First-principles data

Q: What does EAM (force field) give for FeCoNi2 in Pmmm?
A: The volume per atom is 11.1 Å³ per atom.

Q: What does GGA-PBEsol give for CuZnH$_3$ in #221?
A: The density of states at the Fermi energy is 0.226 states/eV per atom.

Task: estimate the r²SCAN result for ScTiN$_2$ in #123 (at 5 GPa).
Answer: volume per atom 10.2 Å³ per atom

Q: What does GGA-PBEsol give for Pt$_2$Au$_2$CdGe in #187 (on the lattice of Ni2Au2CdGe)?
A: The DOS within ~0.2 eV of E$_F$ is 0.415 states/eV per atom.

Task: estimate the DFT-LDA result for a sheet of GeSe.
Answer: valence band maximum below the vacuum level 4.41 eV

Q: What does GGA-PBE give for a sheet of MoS$_2$ (molybdenum disulfide)?
A: The DOS within ~0.2 eV of E$_F$ is 0.428 states/eV per atom and the mean 2D Young's modulus is 89.54 N/m.

Q: What does r2SCAN+D3(BJ) give for In3GaTe2Se2 in P3m1 (-1% uniaxial strain along [1-100])?
A: The volume per atom is 31.2 Å³ per atom.

Task: estimate the vdW-DF-cx result for LaNiAl$_2$ in #65 (-0.75% biaxial strain in the (001) plane) (remark: doubtful: the k-mesh, or the interpolation on it, may be too coarse).
Answer: DOS within ~0.2 eV of E$_F$ 0.786 states/eV per atom

Q: What does WC give for NaYZr$_2$O$_6$ in #8 (on the lattice of NaLaZr2O6)?
A: The computed bandgap energy is 3.34 eV.

Q: What does r²SCAN give for Mg$_4$SnGe in #123?
A: The K$_0$ is 51 GPa.

Q: What does SCAN give for SnMoS$_4$ in #156?
A: The DOS within ~0.2 eV of E$_F$ is 0.223 states/eV per atom.

Task: estimate the PBE0@PBE result for InAl$_2$N$_3$ in #156.
Answer: computed E$_g$^dir 2.967 eV

Q: What does DFT-LDA give for rock-salt gallium nitride in #225 (remark: without LO-TO splitting)?
A: The top zone-centre optical mode is 243 cm^-1.
As measured, GaN (F-43m) has a highest zone-centre phonon of 552 cm⁻¹.

Q: What does r²SCAN give for CoCu$_2$Au$_3$In$_6$ in #10?
A: The DOS within ~0.4 eV of E$_F$ is 0.399 states/eV per atom.

Task: estimate the GGA-PBE result for rutile nickel fluoride in #136 (-1.6% biaxial strain in the (001) plane) (remark: doubtful).
Answer: m$_h$* (harmonic average over directions) 5.504 mₑ

Q: What does AM05 give for rock-salt tantalum carbide?
A: The K$_0$ is 352 GPa.
Experiment gives TaC (Fm-3m) a bulk modulus of 344 GPa (room-temperature experiment of Brown et al. 1966).

Task: estimate the PW91 result for SnSiGe$_2$ in #12 (-2% biaxial strain in the (001) plane).
Answer: computed bandgap energy 0.00 eV

Task: estimate the PBE0@PBE result for Li$_2$TaNbO$_6$ in #148 (-1% biaxial strain in the (0001) plane).
Answer: computed E$_g$^dir 5.644 eV

Task: estimate the PET-OMat-S (machine-learned potential) result for InGa$_4$As$_5$ in #160.
Answer: arithmetic mean of the Voigt and Reuss shear moduli 33.29 GPa, aggregate Young's modulus Y (VRH) 83.32 GPa, elastic stiffness coefficient c$_{11}$ 104.5 GPa, elastic stiffness coefficient c$_{12}$ 33.15 GPa, elastic stiffness coefficient c$_{13}$ 27.76 GPa and elastic stiffness coefficient c$_{33}$ 116.4 GPa

Q: What does r²SCAN give for K$_2$SiO$_3$ (potassium metasilicate) in #36 (remark: doubtful)?
A: The electron effective mass m* is 0.48 mₑ.

Q: What does LAK give for Ge$_5$SiN$_8$ in #82 (+1% biaxial strain in the (001) plane) (remark: doubtful)?
A: The m$_h$* (harmonic average over directions) is 1.526 mₑ.

Task: estimate the optB88-vdW result for PbSnSSe in #160.
Answer: formation energy -0.61 eV atom⁻¹

Q: What does GGA-PBEsol give for MgZn$_3$O$_4$ in #156?
A: The volume per atom is 11.8 Å³ per atom.

Task: estimate the GGA-PBEsol result for a sheet of MoO3 (+1.5% biaxial strain in its plane).
Answer: electron effective mass m* 0.76 mₑ

Q: What does EAM (force field) give for Fe2PdNi in P4/mmm (remark: doubtful: it relaxed to a cell whose proportions differ from the given one's by over 8%)?
A: The arithmetic mean of the Voigt and Reuss shear moduli is 47.16 GPa, the aggregate Young's modulus Y (VRH) is 128.2 GPa, the elastic stiffness coefficient c$_{11}$ is 178.4 GPa, the elastic stiffness coefficient c$_{12}$ is 144.5 GPa, the elastic stiffness coefficient c$_{13}$ is 142.2 GPa and the elastic stiffness coefficient c$_{33}$ is 158.9 GPa.

Q: What does GGA-PBEsol give for Fe$_5$Co$_2$Pd$_2$Ni in #38 (+1% uniaxial strain along [100])?
A: The cell length a is 2.714 Å, the length of lattice vector b is 4.127 Å, the c-axis lattice parameter is 21.34 Å, the density ρ is 9.290 g/cm^3, the nearest-neighbor distance averaged over all atoms is 2.428 Å and the distance from cobalt to the closest atom in its first coordination shell is 2.331 Å.

Q: What does MACE-MPA-0 (machine-learned potential) give for Cd4HfSnO8 in P2/m (remark: without LO-TO splitting)?
A: The top zone-centre optical mode is 618 cm^-1.

Task: estimate the PET-MAD-S 1.6 (machine-learned potential) result for TaWMoAs$_3$ in #38.
Answer: K$_0$ 179 GPa

Task: estimate the GGA-PBEsol result for AgNi$_2$Sb in #166 (at 4.5 GPa).
Answer: DOS within ~0.2 eV of E$_F$ 0.515 states/eV per atom

Q: What does DFT-LDA give for Zn$_3$Ge$_2$ in #127?
A: The DOS within ~0.2 eV of E$_F$ is 0.356 states/eV per atom.

Q: What does HSE06@PBE give for Sn$_2$Ge$_2$SeTe$_3$ in #8 (-2% uniaxial strain along [001])?
A: The computed E$_g$^dir is 0.661 eV.

Q: What does GGA-PBEsol give for Cd$_2$HgS$_2$Se in #44 (remark: doubtful: the gap is so narrow that the bands may be inverted)?
A: The electron effective mass m* is 0.03 mₑ.